Compound & Symmetry & System & Theory & Remark & Result & measured \\
\hline
cubic MnCo$_{2}$Pb & Fm$\bar{3}$m, cubic & - & DFT (PBEsol) & - & total magnetic moment per atom 1.27 μ_B/atom & - \\
hexagonal Ti$_{2}$Nb$_{3}$CN$_{4}$ & P$\bar{6}$m2, hexagonal & neutral $\mathrm{V_{C}}$, 40 atoms per supercell & hybrid DFT (HSE06) & - & density of states within about 0.4 eV of the Fermi energy 0.231 states/eV per atom & - \\
chalcopyrite CuInSe$_{2}$ & I$\bar{4}$2d, tetragonal & $\mathrm{Br_{Se}}$, 1-in-16 replacement & hybrid DFT (HSE06) & - & computed largest energy gap near the Fermi level 0.606 eV; computed energy gap between occupied and unoccupied states 0.000 eV & undoped CuInSe2 (I-42d): band gap 1.0 eV \\
Cs2PdI2Cl4 & I4/mmm & (100) surface, 16.1 Å film & hybrid DFT (HSE06) & - & mean nearest-neighbor separation 2.693 Å; film thickness measured between the outermost atomic centers 15.30 Å; separation of the closest pair of atoms 2.299 Å & - \\
tetragonal ScAgTl$_{2}$F$_{6}$ & I4/m, tetragonal & - & hybrid DFT (HSE06) & - & computed largest energy gap near the Fermi level 4.572 eV; computed energy gap between occupied and unoccupied states 4.572 eV & - \\
orthorhombic Rb$_{2}$MnSe$_{2}$ & Ibam, orthorhombic & - & DFT (r2SCAN) & not the ground state & highest spin magnetic moment among all atomic sites 4.442 μB & - \\
Mg3PtPd2Zn3 & P-62m & neutral Zn-on-Pd antisite, 27-atom cell, from the pure elements & hybrid DFT (HSE06) & doubtful: it includes the strain energy of another functional's geometry & defect formation enthalpy ΔH$_{f}$ 1.45 eV & - \\
trigonal IrCo$_{4}$Ag$_{3}$ & P3m1, trigonal & - & hybrid DFT (HSE06) & - & computed bandgap 0.00 eV & - \\
orthorhombic Sc$_{2}$S$_{3}$ & Fddd, orthorhombic & (001)-oriented surface, 10.9 Å slab & DFT (LDA) & - & computed bandgap 1.34 eV & bulk Sc2S3 (Fddd): band gap 2.53 eV (powder, diffuse reflection spectroscopy) \\
monoclinic RbInP & C2/m, monoclinic & neutral $\mathrm{V_{P}}$, 36-atom cell, μ$_{i}$ = μ$_{i}$(pure element) & hybrid DFT (HSE06) & doubtful: it includes the strain energy of another functional's geometry & defect formation enthalpy ΔH$_{f}$ 2.26 eV & - \\
orthorhombic V$_{3}$SiC & Cmcm, orthorhombic & (110)-oriented surface, 8.6 Å slab & DFT (PBEsol) & - & surface energy 3.26 J/m^2 & - \\
orthorhombic GeO$_{2}$ & Pnma, orthorhombic & (001)-oriented surface, 12.2 Å slab & hybrid DFT (HSE06) & - & electron affinity 6.10 eV & - \\
monoclinic Pd$_{5}$Sn & C2/m, monoclinic & (100)-oriented surface, 4.1 Å slab & HSEsol & - & computed bandgap 0.00 eV & - \\
hexagonal Mg$_{3}$Zr$_{4}$ & P6$_{3}$/m, hexagonal & - & r²SCAN+rVV10 & - & E$_{f}$ 0.03 eV/atom & - \\
orthorhombic TaWSe$_{4}$ & Pmma, orthorhombic & atomically thin sheet, 2L & optB86b-vdW & - & E$_{vac}$ − E$_{F}$ 5.52 eV & - \\
LaInAl & P31m & Sn substituting for In, 1 in 9 & vdW-DF2 & - & density of states within about 0.4 eV of the Fermi energy 0.629 states/eV per atom & - \\
RbMg4Bi3 & P4/mmm & - & DFT (r2SCAN) & - & a-axis lattice constant 4.797 Å; cell parameter along the c axis 11.45 Å & - \\
Li5Y3 & Amm2 & - & DFT (r2SCAN) & doubtful & polycrystalline transverse sound velocity 2.277 km s⁻¹; θ$_{D}$^el 256.5 K & - \\
orthorhombic La$_{2}$WN$_{4}$ & Fddd, orthorhombic & - & DFT (PBEsol) & - & conduction-band effective mass 0.41 m_0 & - \\
triclinic ordered Mg$_{0.125}$Zn$_{0.5}$Cd$_{0.375}$S$_{0.25}$Se$_{0.25}$Te$_{0.5}$ & P1, triclinic & - & vdW-DF2 & doubtful: it includes the strain energy of another functional's geometry & ΔE$_{mix}$ vs. P$\bar{4}$ Zn$_{2}$Cd$_{2}$SSeTe$_{2}$ and P$\bar{4}$ Mg$_{2}$Zn$_{2}$SSeTe$_{2}$ 0.179 meV/atom & - \\
orthorhombic Ca$_{2}$GeP$_{2}$ & Cmc2$_{1}$, orthorhombic & neutral $\mathrm{P_{i}}$, 30 atoms per supercell & hybrid DFT (HSE06) & - & computed largest energy gap near the Fermi level 0.691 eV; computed energy gap between occupied and unoccupied states 0.000 eV & - \\
triclinic CdHgZnSe$_{3}$ & P1, triclinic & $\mathrm{Ga_{Hg}}$ (site 2 of 2), 1-in-4 replacement & DFT (r2SCAN) & - & a-axis lattice constant 4.223 Å; unit cell dimension b 6.895 Å; cell parameter along the c axis 11.26 Å; average of the 4 shortest interatomic distances from the doping site 2.523 Å; ΔV/V (per-atom volumes) -0.444 % & - \\
cubic Hf$_{3}$N$_{4}$ & - & $\mathrm{Cu_{Hf}}$, 1-in-12 replacement & DFT (PBEsol) & - & energy of substitution 7.66 eV & - \\
FeIrCo4 & Pmmm & (110) surface, 6.2 Å film & hybrid DFT (HSE06) & not the ground state & computed bandgap 0.00 eV & - \\
cubic Ni$_{4}$AgIn & F$\bar{4}$3m, cubic & - & SOGGA & not the ground state; doubtful & density of states within about 0.4 eV of the Fermi energy 1.067 states/eV per atom & - \\
tetragonal Rb$_{2}$TeBr$_{4}$I$_{2}$ & I4/m, tetragonal & neutral $\mathrm{V_{Te}}$, 36 atoms per supercell & DFT (r2SCAN) & - & computed largest energy gap near the Fermi level 1.232 eV; computed energy gap between occupied and unoccupied states 1.232 eV & - \\
trigonal V$_{4}$In$_{2}$CN & P$\bar{3}$m1, trigonal & (10$\bar{1}$0)-oriented surface, 5.2 Å slab & DFT (PBEsol) & - & E$_{vac}$ − E$_{F}$ 3.80 eV & - \\
monoclinic Ag$_{2}$ZnAsSe$_{2}$S$_{2}$ & C2, monoclinic & - & DFT (PBEsol) & - & volume per atom 23.2 Å3/atom & - \\
A15 Ta$_{3}$Au & - & $\mathrm{Cu_{Ta}}$, 1-in-24 replacement & r²SCAN+rVV10 & - & density of states within about 0.4 eV of the Fermi energy 0.916 states/eV per atom & - \\
IrPt$_{2}$ & - & (10$\bar{1}$0) thin film, thickness ≈ 12 Å, indexed as {211} in the underlying cubic cell, Pd substituted for the outermost Pt & PBEsol+DMFT & - & maximum PM-phase persistent d-shell moment 0.066 μB; largest instantaneous d-shell magnetic moment 0.744 μB; quasiparticle mass enhancement factor m*/m$_{b}$ 1.015 & - \\
tetragonal Ca$_{2}$Pd$_{4}$Ga$_{3}$Sb & P$\bar{4}$m2, tetragonal & neutral $\mathrm{V_{Ga}}$ (4-fold site), 30 atoms per supercell & DFT (PBEsol) & - & density of states within about 0.4 eV of the Fermi energy 0.490 states/eV per atom & - \\
tetragonal PtZn$_{3}$ & I4/mmm, tetragonal & $\mathrm{Pd_{Pt}}$, 1-in-9 replacement & DFT (r2SCAN) & - & a-axis lattice constant 3.741 Å; cell parameter along the c axis 7.960 Å; average of the 12 shortest interatomic distances from the doping site 2.704 Å; ΔV/V (per-atom volumes) -0.033 % & - \\